Simulation summary

With HSE06 hybrid DFT, we obtain for rhombohedral bismuth scandium oxide (BiScO3) (R3c) a theoretical lowest direct band-gap energy E_dir of 4.269 eV. With r2SCAN meta-GGA, we obtain for cubic Cs2RbAsBr6 (Fm-3m) (ε_biax = +0.5% in the (001) plane) a theoretical lowest direct band-gap energy E_dir of 3.177 eV. With HSE06 hybrid DFT, we obtain for an isolated sheet of molybdenum(IV) sulfide (MoS2) a theoretical lowest direct band-gap energy E_dir of 2.425 eV. Calculations on an isolated sheet of ordered W0.5Mo0.5S2 (uniaxial strain ε_xx = +1.5%, x ∥ shortest lattice vector) with SCAN yield a theoretical lowest direct band-gap energy E_dir of 1.714 eV. With DFT (PBEsol), we obtain for orthorhombic Sc2GaN3 (Immm) (under uniaxial strain of +2.4% in the [100] direction) a theoretical lowest direct band-gap energy E_dir of 1.619 eV. With rSCAN, we obtain for 3C-SiC (F-43m) a theoretical lowest direct band-gap energy E_dir of 5.077 eV. Measurements on SiC (F-43m) find a smallest direct gap of 6.0 eV (3C, 298 K). With GW (G₀W₀@PBE), we obtain for alpha-tungstic oxide (P4/nmm) (ε_biax = -3% in the (001) plane) a theoretical lowest direct band-gap energy E_dir of 1.247 eV. Experiment gives unstrained WO3 (P21/c) a smallest direct gap of 3.5 eV (direct optical gap, photoelectrochemical). Calculations on TiO2 (P42/nmc) (on the lattice of HfO2) with GLLB-SC yield a theoretical lowest direct band-gap energy E_dir of 3.849 eV. In experiments on unstrained TiO2 (anatase, I41/amd), the smallest direct gap is 3.98 eV (experiment quoted from earlier work). Calculations on tetragonal La2SbF2Cl (P4mm) with DFT (PBEsol) yield a theoretical lowest direct band-gap energy E_dir of 0.183 eV. Calculations on monoclinic ordered GeS0.5Te0.5 (Pm) (ε_biax = -1% in the (001) plane) with DFT (PBEsol) (remark: doubtful: the gap is so narrow that the bands may be crossed or inverted) yield a theoretical lowest direct band-gap energy E_dir of 0.210 eV. Calculations on tetragonal PbSrZr2O6 (P4/mmm) (at 12 gigapascals) with HSE06@PBE yield a theoretical lowest direct band-gap energy E_dir of 4.666 eV. With r2SCANh, we obtain for monoclinic ordered Sc0.5In0.5N (C2/m) a theoretical lowest direct band-gap energy E_dir of 2.554 eV. Calculations on cubic CaZrO3 (Pm-3m) with r2SCAN meta-GGA yield a theoretical lowest direct band-gap energy E_dir of 4.239 eV. With DFT (PBEsol), we obtain for orthorhombic B3NP2 (Imm2) (+3% biaxial strain in (100), no Poisson relaxation) a theoretical lowest direct band-gap energy E_dir of 0.755 eV. Calculations on tetragonal Mg2ZnO3 (I4/mmm) (ε_biax = +0.8% in the (001) plane) with optB88-vdW yield a theoretical lowest direct band-gap energy E_dir of 3.208 eV. With HSE06 hybrid DFT, we obtain for Cs5RbCl6 (P2/m) a theoretical lowest direct band-gap energy E_dir of 6.304 eV. Calculations on tetragonal potassium aluminum tetrafluoride (KAlF4) (I-4m2) with DFT (PBEsol) yield a theoretical lowest direct band-gap energy E_dir of 6.393 eV. Calculations on cubic ordered Al0.75Ga0.25As (P-43m) (ε_biax = -1.5% in the (111) plane) with GW (G₀W₀@PBEsol) yield a theoretical lowest direct band-gap energy E_dir of 1.734 eV. In the lab, unstrained Al0.75Ga0.25As (alloy, F-43m) shows a smallest direct gap of 2.42 eV (300 K, Schottky barrier photoresponse). Calculations on monoclinic Ge4ScBi3Te10 (Pm) with AM05 yield a theoretical lowest direct band-gap energy E_dir of 0.418 eV. Calculations on rhombohedral GaAlO3 (R-3c) with HSE06@PBE yield a theoretical lowest direct band-gap energy E_dir of 4.516 eV. In experiments on GaAlO3 (alloy, R-3c), the band gap is 6.45 eV (film, XPS energy-loss onset). Calculations on Sr2ZnWO6 (P21/c) (+1.5% uniaxial strain along [010]) with HSE06@PBE yield a theoretical lowest direct band-gap energy E_dir of 5.136 eV. Calculations on MgCd2Zn3O6 (P3m1) (-1% biaxial strain in the (0001) plane) with DFT-LDA yield a theoretical lowest direct band-gap energy E_dir of 0.192 eV. With HSE03, we obtain for rhombohedral YScB2O6 (R-3) (ε_biax = +2% in the (0001) plane) a theoretical lowest direct band-gap energy E_dir of 6.138 eV. Calculations on hexagonal diamond Si (P63/mmc) (+4.5% biaxial strain in the (0001) plane, other dimensions held) with SCC-DFTB (tight binding) yield a theoretical lowest direct band-gap energy E_dir of 0.390 eV. Experiment gives unstrained Si (Fd-3m) a smallest direct gap of 3.4 eV (298 K, at Γ). Calculations on rutile stannic oxide (at 8 gigapascals) with GLLB-SC yield a theoretical lowest direct band-gap energy E_dir of 3.536 eV. Measurements on SnO2 (rutile, P42/mnm) at ambient pressure find a band gap of 3.5 eV. With WC, we obtain for Y2ScGaN4 (R-3m) (on the lattice of Y2ScInN4) a theoretical lowest direct band-gap energy E_dir of 1.446 eV. Calculations on PbTiO3 (Pm-3m) with DFT-LDA yield a theoretical lowest direct band-gap energy E_dir of 1.550 eV. With GW (G₀W₀@PBE), we obtain for ZrTiO4 (I-4m2) a theoretical lowest direct band-gap energy E_dir of 4.157 eV. Experimentally, ZrTiO4 (alloy, Pbcn) has a band gap of 3.65 eV (diffuse reflectance at room temperature). With LDA (VWN), we obtain for orthorhombic Sr3PbF8 (Cmmm) (at the lattice parameters of Ca3PbF8) a theoretical lowest direct band-gap energy E_dir of 5.126 eV. With rev-vdW-DF2, we obtain for orthorhombic ordered SnS0.75Se0.25 (Imm2) (under uniaxial strain of -1% in the [100] direction) a theoretical lowest direct band-gap energy E_dir of 0.457 eV. Measurements on SnS0.75Se0.25 (alloy, orthorhombic, Pnma) find a smallest direct gap of 1.2 eV (film, UV-Vis transmission). Calculations on orthorhombic ordered ZrGe0.5Si0.5O4 (Cmmm) with PBE0@PBE yield a theoretical lowest direct band-gap energy E_dir of 3.944 eV. With HSE06@PBE, we obtain for rhombohedral ordered PbS0.5Se0.5 (R-3m) (ε_biax = +0.5% in the (0001) plane) a theoretical lowest direct band-gap energy E_dir of 0.604 eV. In the lab, unstrained PbS0.5Se0.5 (alloy, Fm-3m) shows a band gap of 0.33 eV (300 K).